Simulation summary

We ran DFT-LDA on ordered Mg0.5Hg0.5S (P-4m2) (+1% biaxial strain in the (001) plane) and found that its theoretical direct band gap is 1.052 eV.

We ran PET-OMAD-S (machine-learned potential) on antiperovskite Sr3NBi and found that its bulk modulus B is 49 GPa.

When body-centered tetragonal In is calculated with AM05, the density of states within about 0.2 eV of the Fermi energy is 0.446 states/eV per atom, the average Fermi velocity is 15.34 10⁵ m/s, the free-carrier plasma energy averaged over all directions is 10.79 eV, the Drude plasma frequency for light polarized in the basal plane is 10.96 eV, the ω_p ∥ c is 10.43 eV and the (ρλ)_avg over directions is 6.972 10⁻¹⁶ Ω m². In experiments on it, the plasma energy is 10.9 eV (unrestricted Drude plus two-Lorentz fit).

We ran DFT-LDA on diamond-cubic Ge and found that its mean atomic volume is 21.9 Å^3/atom. Experimentally, Ge (Fd-3m) has a volume of 22.64 Å³/atom (298 K, diffraction).